How well do first-principles methods describe B2 PdAl?

### Melting point
| source | value | notes |
|---|---|---|
| expt. | 1918 K | - |
| expt. | 1916 K | cubic, melting or decomposition, not distinguished |
| DFT (r2SCAN) | 1785 K | calculated |

### Density
| source | value | notes |
|---|---|---|
| expt. | 7.812 g/cm³ | cubic, phase stable above 1128 K, X-ray |
| DFT (r2SCAN) | 7.799 g/cm³ | calculated |
| DFT (PBE) | 7.608 g/cm³ | calculated |
| DFT (PBEsol) | 7.853 g/cm³ | calculated |
| r²SCAN+rVV10 | 7.86 g/cm³ | calculated |

### Lattice constant a
| source | value | notes |
|---|---|---|
| expt. | 3.036 Å | β |
| expt. | 3.043 Å | CsCl type, high-temperature modification, X-ray diffraction |
| RPBE | 3.098 Å | calculated |
| DFT (r2SCAN) | 3.052 Å | calculated |
| AM05 | 3.04 Å | calculated |
| vdW-DF3-opt2 | 3.058 Å | calculated |
| PBE0 | 3.052 Å | calculated |
| DFT-LDA | 3.016 Å | calculated |
| r²SCANh | 3.045 Å | calculated |
| HSEsol | 3.031 Å | calculated |
| rVV10 | 3.092 Å | calculated |
| DFT (PBE) | 3.076 Å | calculated |
| LAK | 3.088 Å | calculated |
| hybrid DFT (HSE06) | 3.052 Å | calculated |
| r²SCAN+rVV10 | 3.044 Å | calculated |
| DFT (PBEsol) | 3.043 Å | calculated |